Simulation summary

When LuO₆Y₃ (R3, rhombohedral) (+2.4% biaxial strain in the (0001) plane) is calculated with SevenNet-0 (machine-learned potential), the volume per atom is 14.9 A^3/atom.
We ran bond-order (force field) on ordered Cd₀.₅Zn₀.₅Te (R3m, rhombohedral) (-1% biaxial strain in the (0001) plane) and found that its volume per atom is 30.3 A^3/atom.
When As₂Ga₂InSb (Imm2, orthorhombic) is calculated with PET-OMat-S (machine-learned potential), the volume per atom is 27.7 A^3/atom.
We ran SevenNet-0 (machine-learned potential) on Co₉NbTa₂ (P-3m1, trigonal) (at 2.5 GPa) and found that its volume per atom is 12.0 A^3/atom.
When AgCu₂Sb (R-3m, rhombohedral) (at 4.5 GPa) is calculated with SevenNet-l3i5 (machine-learned potential), the volume per atom is 16.3 A^3/atom.
We ran PBEsol on O₆PbSnSr₂ (P4/mmm, tetragonal) and found that its volume per atom is 14.3 A^3/atom.
When CuPt-ordered GaAlAs2 (R3m) is calculated with PBEsol, the volume per atom is 23.0 A^3/atom.
We ran PW91 on antifluorite magnesium plumbide and found that its volume per atom is 27.3 A^3/atom. In the lab, Mg2Pb (Fm-3m) shows a volume of 26.62 Å³/atom (diffraction).